Cu2Pt3 (P-3m1, #164) was studied in SevenNet-l3i5 (machine-learned potential), where its shear modulus (Hill average) equals 63.78 GPa, its Young's modulus (Hill average) equals 172.2 GPa, its elastic constant C11 equals 300.2 GPa, its elastic constant C12 equals 160.9 GPa, its elastic constant C13 equals 129.2 GPa and its elastic constant C33 equals 285.9 GPa.
Pt2GeO6 (C2/m, #12) was studied in r²SCAN+rVV10, where its highest zone-centre vibration of the computed cell equals 635.5 cm⁻¹.
InGaSb2 (Cm) was studied in DFT (r2SCAN) (remark: without LO-TO splitting), where its highest zone-center phonon equals 209 cm-1.
Within DFT (r2SCAN), Zn2Ca2SrP4 (C2/m, #12) is found to have a highest zone-centre vibration of the computed cell of 445.2 cm⁻¹ and an energy of mixing from Sr3Zn2P4 and Ca3Zn2P4 in the C2/m structure of 25.34 meV/atom.
Within DFT (PBEsol), Sn2PbS2I2 (C2/m) is found to have a highest zone-centre vibration of the computed cell of 234.7 cm⁻¹ and an energy of mixing from Pb3S2I2 and Sn3S2I2 in the C2/m structure of -2.418 meV/atom.
B3AlPSb3 (R3m, #160) was studied in MACE-MPA-0 (machine-learned potential), where its shear modulus (Hill average) equals 30.29 GPa, its Young's modulus (Hill average) equals 82.25 GPa, its elastic constant C11 equals 126.7 GPa, its elastic constant C12 equals 59.52 GPa, its elastic constant C13 equals 89.57 GPa and its elastic constant C33 equals 167.8 GPa.
Cu4Pd3Ir (P4/mmm, #123) (with the lattice vectors of IrPd3Zn4) was studied in r²SCAN-L, where its theoretical band gap equals 0.00 eV.
ordered Mg0.75Hg0.25Te (P-43m, #215) was studied in hybrid DFT (HSE06), where its volume equals 34.1 Å³/atom.
Within DFT (PBEsol), SrPdH6 (R-3m) (remark: without LO-TO splitting) is found to have a highest zone-center phonon of 1973 cm-1.
Al2PtIr2FeTi2 (P-4m2, #115) was studied in hybrid DFT (HSE06), where its formation energy equals -0.96 eV/atom.
InGa4P5 (Imm2) was studied in DFT (r2SCAN) (remark: without LO-TO splitting), where its highest zone-center phonon equals 383 cm-1.
Ti4SiC2S (P-6m2, #187) was studied in DFT (PBEsol), where its lowest optical phonon at the zone centre (negative if imaginary) equals 139.1 cm⁻¹, its resistivity from phonons at 300 K (in the basal plane) equals 21.52 μΩ cm, its resistivity from phonons at 300 K (along c) equals 21.50 μΩ cm, its electron-phonon coupling constant λ equals 0.256 and its electrons' mean free path at 300 K equals 9.371 nm.
Within LDA+U, GdGa3O6 (R3) (+1.2% uniaxial strain along [0001]) is found to have a theoretical band gap of 2.68 eV.
TiHfSSe3 (P3m1) was studied in r²SCAN+rVV10, where its volume equals 23.0 Å³/atom.
Within hybrid DFT (HSE06), PdGeSi (I4mm) is found to have a theoretical band gap of 0.00 eV.
ordered Mg0.75Zn0.25O (P-43m, #215) was studied in DFT (r2SCAN), where its mean lattice thermal conductivity at 300 K equals 42.25 W/(m K) and its mean lattice thermal conductivity at 300 K with a single isotope of each element equals 45.95 W/(m K).
K5PS (P4/mmm, #123) was studied in DFT (PBEsol), where its elastic constant C33 equals 28.11 GPa, its elastic constant C44 equals 14.69 GPa, its Poisson's ratio (Hill average) equals 0.245, its longitudinal speed of sound in a polycrystal equals 4.193 km/s, its transverse speed of sound in a polycrystal equals 2.437 km/s and its elastic Debye temperature equals 256.2 K.
Within rVV10, TlMgI3 (P2_1/m, #11) is found to have a theoretical band gap of 2.41 eV.
AlAgSeS (Cc, #9) was studied in mBEEF, where its formation energy equals -0.81 eV/atom.
ordered Mn2Ga0.5Al0.5 (Cmmm, #65) (biaxially strained by -2.4% in the (001) plane) was studied in SCAN+rVV10, where its density of states within about 0.2 eV of the Fermi level equals 0.970 states/eV per atom.
Cu2SrO4 (Pmna, #53) was studied in DD-r²SCANH, where its theoretical band gap equals 2.56 eV.
Ni3Co (R-3m, #166) (biaxially strained by +0.8% in the (0001) plane) was studied in HISS, where its magnetic moment equals 1.20 μB/atom. Measurements on unstrained Ni3Co (alloy, Fm-3m) find a saturation moment per atom of 0.9625 μB (magnetic induction).
Within hybrid DFT (HSE06), AlInLi2SeS3 (P1, #1) (biaxially strained by -0.8% in the (001) plane) is found to have a lowest optical phonon at the zone centre (negative if imaginary) of 90.34 cm⁻¹.
fcc Ag (biaxially strained by -0.75% in the (110) plane) was studied in EAM (force field), where its energy relative to the unstrained cell equals 1.072 meV/atom and its mean in-plane stress, positive in tension equals -1.347 GPa.